Calculated properties

* Bi2FeO6Ru (R3, rhombohedral), (1+1) SL: MACE-MPA-0 (machine-learned potential) volume 13 Å³ per atom
* Fe4Sb2SeTe (P-6m2, hexagonal), (2+2) SL: PBEsol volume 16 Å³ per atom
* ScTaO4 (Cmmm): PBE volume 12 Å³ per atom
* Co2GeNi2Si3 (Pm, monoclinic): SevenNet-0 (machine-learned potential) volume 12 Å³ per atom
* Al3AsPSb (Pmm2, orthorhombic), (2+2) SL: MACE-MPA-0 (machine-learned potential) volume 24 Å³ per atom
* AgTa (P4/nmm, tetragonal): PET-OMAD-S (machine-learned potential) volume 17 Å³ per atom
* CuGeO2 (P3m1, trigonal): PBE volume 13 Å³ per atom
* SSeTi (P3m1, trigonal), (3+3) SL: PBE+D3(BJ) volume 19 Å³ per atom
* CdSSeTe2Zn3 (P3m1, trigonal), (1+1) SL: PET-OMat-S+D3(BJ) (machine-learned potential) volume 26 Å³ per atom
* Ta2TiW2Zr (Pmna, orthorhombic), (2+2) SL: PBEsol volume 18 Å³ per atom
* 2H-BaMnO3 (P6_3/mmc, hexagonal): MACE-MPA-0 (machine-learned potential) (remark: not the ground state) volume 14 Å³ per atom; vs measured: volume 13.54 Å³/atom (diffraction)
* A15 GeNb3 (Pm-3n, cubic): MACE-MPA-0 (machine-learned potential) volume 17 Å³ per atom; vs measured: volume 17.25 Å³/atom (diffraction)
* AlLaO6Y2 (R3, rhombohedral): PBEsol volume 13 Å³ per atom
* Al2AsP (R3m, rhombohedral), (2+2) SL: PBEsol volume 22 Å³ per atom
* GeLaSi (I-4m2, tetragonal), (1+1) SL: r2SCAN volume 23 Å³ per atom
* SrGaSi (Pmma), 1 + 1 superlattice: r2SCAN volume 24 Å³ per atom